Calculated properties

When TaCoGe₂Si₂ (R3m, no. 160) is calculated with DFT-r2SCAN, the volume is 15.5 Å³ per atom.

We ran PBE+D3(BJ) on TaWS₄ (P6̄m2, no. 187) ((0001) in-plane biaxial strain of +2%) and found that its volume is 18.7 Å³ per atom.

When trigonal Te (P3221) is calculated with DFT-PBE, the volume is 35.0 Å³ per atom. Measurements on it find a volume of 34.00 Å³/atom (diffraction).

We ran DFT-PBEsol on WIrCoNi (Pmmm) and found that its volume is 12.5 Å³ per atom.

When Zr₉V₃ReSi (P6₃/mmc, no. 194) is calculated with DFT-PBE, the volume is 20.0 Å³ per atom.

We ran DFT-PBEsol on NaLaS₂ (R3̄m, no. 166) and found that its volume is 24.8 Å³ per atom.

When Zn₂SnO₄ (Pbam, no. 55) ((001) in-plane biaxial strain of +1%) is calculated with PET-OMAD-S (machine-learned potential), the volume is 11.7 Å³ per atom.

When Co₃AlB (Pm3̄m, no. 221) is calculated with PET-OMat-S (machine-learned potential), the volume is 10.7 Å³ per atom.

We ran DFT-PBE on TiVC₂ (Fd3̄m, no. 227) and found that its volume is 9.6 Å³ per atom.

We ran PBE+D3(BJ) on BiSn (Fm3̄m, no. 225) (uniaxial strain ∥ [110]: -1%) and found that its volume is 31.3 Å³ per atom.

We ran DFT-r2SCAN on Ba₃Ti₂SnO₉ (Cmmm, no. 65) and found that its volume is 13.2 Å³ per atom.

We ran DFT-r2SCAN on NaCl-type CsI and found that its volume is 59.2 Å³ per atom. Measurements on CsI (Pm-3m) find a volume of 47.62 Å³/atom (diffraction).

We ran PBE+D3(BJ) on ZrCl₄ (P2/c, no. 13) ((010) in-plane biaxial strain of +1.5%) and found that its volume is 28.1 Å³ per atom. In experiments on unstrained ZrCl4 (P2/c), the volume is 27.82 Å³/atom (diffraction).

We ran DFT-PBEsol on Sr3HfTi2O9 (Cmmm) (+2% biaxial strain in the (001) plane) and found that its volume is 12.9 Å³ per atom.

When Mg3Sb2 (P-3m1) is calculated with LAK, the volume is 26.9 Å³ per atom. In experiments on it, the volume is 26.18 Å³/atom (diffraction).

When rock-salt TiC (Fm-3m) is calculated with PET-OMat-S (machine-learned potential), the volume is 10.2 Å³ per atom. In experiments on it, the volume is 10.13 Å³/atom (diffraction).

We ran DFT (LDA) on PbSb2O6-type SrSb2O6 (P-31m) and found that its volume is 14.4 Å³ per atom. In the lab, it shows a volume of 14.35 Å³/atom (294 K, diffraction).

We ran DFT-PBEsol on HfRu2N3 (P-3m1) and found that its volume is 10.0 Å³ per atom.

When MnCoSe (F4̄3m, no. 216) is calculated with SevenNet-l3i5 (machine-learned potential), the volume is 14.9 Å³ per atom.

We ran PET-MAD-S 1.6 (machine-learned potential) on InAlPAs (Pmm2, no. 25) (uniaxial strain ∥ [100]: +2%) and found that its volume is 24.4 Å³ per atom.

We ran PBE+D3(BJ) on ZrTe₂O₈ (P3̄m1, no. 164) and found that its volume is 17.2 Å³ per atom.

We ran PET-OMat-S (machine-learned potential) on Ba₂TiRuO₆ (P4/mmm, no. 123) and found that its volume is 13.2 Å³ per atom.

When LaLuO₃ (P3m1, no. 156) is calculated with DFT-r2SCAN, the volume is 14.6 Å³ per atom.

We ran DFT-PBEsol on HfTaNb₂C₄ (C2/m, no. 12) ((001) in-plane biaxial strain of -1%) and found that its volume is 11.1 Å³ per atom.